{"formula": "hexagonal HgO", "case": "+4.5% biaxial strain parallel to (11-20)", "measured": "unstrained HgO (Pnma): band gap 2.2 eV (at an unstated temperature)", "xc": "HSE06+D3(BJ)", "theoretical energy gap [eV]": 2.84}
{"formula": "NbScSr2O6", "sg": "C2/m, no. 12", "case": "+3.6% shear, axes [001] and [010]", "xc": "PBEsol", "theoretical lowest direct bandgap [eV]": 3.131}
{"formula": "In2AuTi", "sg": "P4/mmm, no. 123", "xc": "PBEsol", "density of states N(E) averaged over approximately EF ± 0.2 eV [states/eV per atom]": 0.546, "mean carrier speed at the Fermi energy [10⁵ m/s]": 4.341, "polycrystalline shear modulus in the Voigt-Reuss-Hill approximation [GPa]": 46.60, "Hill Young's modulus EH [GPa]": 122.8, "elastic stiffness constant C11 [GPa]": 162.6, "elastic stiffness constant C12 [GPa]": 86.42}
{"formula": "NaGaGe", "sg": "P63/mmc", "xc": "EV93", "theoretical energy gap [eV]": 0.47}
{"formula": "NbHf3N4", "sg": "P-6m2, no. 187", "xc": "PBEsol", "frequency of the lowest Γ-point optical mode (negative values denote imaginary frequencies) [cm^-1]": 89.22, "phonon resistivity ρph perpendicular to c at room temperature [μΩ cm]": 90.16, "phonon-limited electrical resistivity ρc at room temperature [μΩ cm]": 15.12, "electron-phonon interaction constant lambda": 0.530, "mean free path le of conduction electrons at room temperature [nm]": 4.634}
{"formula": "Al6WO12", "sg": "R-3", "case": "at 2 GPa", "xc": "PBEsol", "theoretical lowest direct bandgap [eV]": 3.270}
{"formula": "Zr6CN5", "sg": "P-31m, no. 162", "case": "same cell size and shape as Nb6CN5", "xc": "vdW-DF-cx", "density of states N(E) averaged over approximately EF ± 0.4 eV [states/eV per atom]": 0.288}
{"formula": "SnSrK2Te4", "sg": "I-42m, no. 121", "xc": "r2SCAN", "theoretical energy gap [eV]": 1.29}
{"formula": "Al5PAs3Sb", "sg": "Imm2, no. 44", "xc": "HSE06", "theoretical energy gap [eV]": 1.76}
{"formula": "PtCuIr2", "sg": "Fm-3m, no. 225", "xc": "PET-OMat-S (machine-learned potential)", "remark": "without LO-TO splitting", "highest phonon wavenumber at q = 0 (without LO–TO splitting) [cm^-1]": 185}
{"formula": "In5GaP5As", "sg": "Pmm2", "xc": "HSE06", "theoretical lowest direct bandgap [eV]": 1.224}
{"formula": "AuAg3CsRbP2", "sg": "Cm, no. 8", "xc": "r2SCAN", "frequency of the lowest Γ-point optical mode (negative values denote imaginary frequencies) [cm^-1]": 32.72}
{"formula": "SnZrTiS6", "sg": "Cm, no. 8", "xc": "LDA", "theoretical energy gap [eV]": 0.41}
{"formula": "AlPd3", "sg": "Immm, no. 71", "xc": "PET-MAD-S 1.6 (machine-learned potential)", "maximum zone-centre phonon frequency ω_max of the modelled cell [cm^-1]": 239.9}
{"formula": "CaLa2AgAl3Ge2", "sg": "Amm2", "xc": "PBEsol", "density of states N(E) averaged over approximately EF ± 0.2 eV [states/eV per atom]": 0.458, "polycrystalline shear modulus in the Voigt-Reuss-Hill approximation [GPa]": 41.74, "Hill Young's modulus EH [GPa]": 104.5, "Poisson's ratio (Hill)": 0.251, "polycrystalline longitudinal sound velocity [km/s]": 4.791, "polycrystalline shear wave velocity [km/s]": 2.762}
{"formula": "LaSbS2F2", "sg": "Pmn21, no. 31", "xc": "r2SCAN", "a-axis lattice constant [Å]": 3.966, "unit cell dimension b [Å]": 6.963, "lattice constant c [Å]": 8.654, "calculated density [g cm⁻³]": 5.042, "average nearest-neighbor distance ⟨dNN⟩ [Å]": 2.434, "d_min(La–first shell) [Å]": 2.371}